tetragonal lanthanum oxyfluoride was studied in PBEsol+U, where its volume equals 15.7 Å³/atom. When it is measured, the volume is 16.32 Å³/atom (diffraction).
triclinic C₂H₇N₃O₂ [P1̄] (ε_biax = +2.4% in the (010) plane) was studied in HSE06+D3, where its longest distance from C to its first shell of neighbours equals 1.096 Å and its strain normal to the (010) plane equals -1.927 %.
orthorhombic CdGeAs₂ (cadmium germanium arsenide) [Amm2] was studied in r2SCAN meta-GGA, where its volume equals 25.9 Å³/atom.
Within PBEsol+SOC, VBr3 [C2/m] (spins alternating (100) planes) (remark: doubtful: it includes the strain energy of another functional's geometry) is found to have an energy relative to the ferromagnetic start of 72.39 meV per V atom.
hexagonal YLiO₂ [P6₃/mmc] was studied in r2SCAN meta-GGA, where its formation energy equals -3.12 eV/atom.
triclinic Ir₈Te₅S₇ [P1] (ε_biax = +1.2% in the (001) plane) was studied in r2SCAN meta-GGA, where its volume equals 19.2 Å³/atom.
L12 CrPt3 [Pm-3m] (+3% biaxial strain in the (110) plane) was studied in DFT (PBEsol), where its density equals 17.69 g/cm³, its mean distance to the nearest neighbour equals 2.675 Å, its shortest distance from Pt to its first shell of neighbours equals 2.675 Å, its longest distance from Pt to its first shell of neighbours equals 2.811 Å and its strain normal to the (110) plane equals -1.976 %.
hexagonal tungsten mononitride [P6̄m2] (+4.5% uniaxial strain parallel to [0001]) was studied in r2SCAN meta-GGA, where its lattice constant a equals 2.817 Å, its lattice constant c equals 3.018 Å, its density equals 15.84 g/cm³, its mean distance to the nearest neighbour equals 2.219 Å, its shortest distance from W to its first shell of neighbours equals 2.219 Å and its longest distance from W to its first shell of neighbours equals 2.219 Å. Measurements on unstrained WN (hexagonal, P-6m2) find a density of 15940 kg/m³, or 15.94 g/cm³. Measurements on unstrained WN (simple hexagonal, P-6m2) find a = 2.893, c = 2.826 Å (298 K).
tetragonal TiTa₃Nb₂Ru₆ [P4mm] was studied in r2SCAN meta-GGA, where its bulk modulus equals 244 GPa.
Within PET-OMat-S (machine-learned potential), monoclinic Co₃RuAl₂ [Cm] is found to have a bulk modulus of 165 GPa.
Within r2SCAN meta-GGA, orthorhombic HfRh₅ [Cmmm] (under 2 GPa pressure) is found to have a theoretical band gap of 0.00 eV.
ScSeF [Pmmn] was studied in vdW-DF (remark: doubtful), where its hole mass (harmonic mean over directions) equals 0.473 m_e.
Within PBEsol+D3(BJ), triclinic C₆H₂B₂Cl₂S₄ [P1̄] (under 2 GPa pressure) is found to have an electron effective mass of 1.44 m_e.
Within HSE03, cubic MnZnGa₄O₈ [F4̄3m] (ε_biax = +2% in the (111) plane) is found to have a largest spin moment on one atom of 4.534 μB.
Within MACE-MPA-0 (machine-learned potential), orthorhombic HfZrO₂Se₂ [Pmm2] is found to have a lowest optical phonon at the zone centre (negative if imaginary) of -29.89 cm⁻¹.
Within PBEsol+DMFT, hexagonal Ta₂Cr₂AlC₃ [P6₃/mmc] (ε_biax = +1% in the (0001) plane, all other strains zero) is found to have a largest lasting moment of a d shell in the paramagnet of 0.679 μB, a largest instantaneous moment of a d shell of 2.047 μB and a mass enhancement of the quasiparticles of 1.652.
Within DFT (PBEsol), orthorhombic Ca₂Ir₂Pb [Immm] is found to have a density of states within about 0.2 eV of the Fermi level of 0.531 states/eV per atom.
2H-cuprous chromite (ε_biax = +0.75% in the (0001) plane) was studied in DFT-LDA, where its largest spin moment on one atom equals 2.643 μB. As measured, unstrained CuCrO2 (R-3m) has an ordered moment of 2.8 μB (single crystal, for Cr, 5 K, neutron diffraction).
tetragonal SrPbW₂S₈ [I4̄] was studied in r2SCAN meta-GGA, where its formation energy equals -0.84 eV/atom.
Within SevenNet-0 (machine-learned potential), CrFeIr2 [Pmmm] (remark: doubtful: it relaxed to a cell whose proportions differ from the given one's by over 8%) is found to have a shear modulus (Hill average) of 66.61 GPa, a Young's modulus (Hill average) of 182.3 GPa, a Poisson's ratio (Hill average) of 0.368, a longitudinal speed of sound in a polycrystal of 4.540 km/s, a transverse speed of sound in a polycrystal of 2.072 km/s and an elastic Debye temperature of 294.4 K.
Within DFT-LDA, tetragonal PoCl₂ [P4/mmm] (Pmmm initial structure) is found to have an elastic constant C13 of 38.82 GPa, an elastic constant C33 of 91.18 GPa, an elastic constant C44 of 1.00 GPa, an energy relative to the P4/mmm structure of 2.01 meV/atom and a Poisson's ratio (Hill average) of 0.416.
orthorhombic Be₂Zn₂STe₃ [Pmm2] (under 0.5 GPa pressure) was studied in r2SCAN meta-GGA, where its theoretical smallest direct gap equals 1.973 eV.
Within r2SCAN+D3(BJ), triclinic C₁₂H₁₁Cl₃CoN₆ [P1̄] is found to have a volume of 11.7 Å³/atom. Experimentally, it has a volume of 11.87 Å³/atom (100 K, diffraction).
rhombohedral NbV₂C₂ [R3̄m] was studied in r2SCAN meta-GGA, where its density equals 6.526 g/cm³, its mean distance to the nearest neighbour equals 2.060 Å, its lattice constant a equals 3.023 Å, its lattice constant c equals 21.10 Å and its mean distance from the Nb site to its 6 nearest neighbours equals 2.234 Å.
trigonal Hf₂NbTe₆ [P3̄1c] was studied in r2SCAN+D3(BJ), where its volume equals 29.0 Å³/atom.
Within vdW-DF-C09, MgCd4STe4 [I-4m2] is found to have a volume of 32.3 Å³/atom.
Within r2SCAN+rVV10, MgSb4Te7 [P-3m1] is found to have an electron effective mass of 0.16 m_e.
Within DFT-LDA, cubic Cu₂MnSn [Fm3̄m] (moments at tetrahedral angles) is found to have a largest spin moment on one atom of 3.273 μB. In the lab, Cu2MnSn (Heusler, Fm-3m) shows an ordered moment of 4.1 μB (for Mn).
tetragonal Sr₄Al₂C [I4₁/amd] was studied in DFT (PBEsol), where its density of states within about 0.4 eV of the Fermi level equals 0.911 states/eV per atom.
monoclinic Sr₂SnS₃ [C2/m] was studied in PBEsol+D3 (remark: doubtful: it includes the strain energy of another functional's geometry), where its formation energy equals -1.81 eV/atom.
tetragonal Mg₂Pt₂ZnIn [P4̄m2] (under 2 GPa pressure) was studied in r2SCAN meta-GGA, where its lattice constant a equals 4.339 Å, its lattice constant c equals 6.174 Å, its density equals 8.844 g/cm³, its mean distance to the nearest neighbour equals 2.650 Å, its shortest distance from Zn to its first shell of neighbours equals 2.624 Å and its longest distance from Zn to its first shell of neighbours equals 2.624 Å.
orthorhombic LiTaS₃ [Pnma] (ε_biax = +1% in the (010) plane) was studied in CAM-B3LYP, where its theoretical band gap equals 4.35 eV.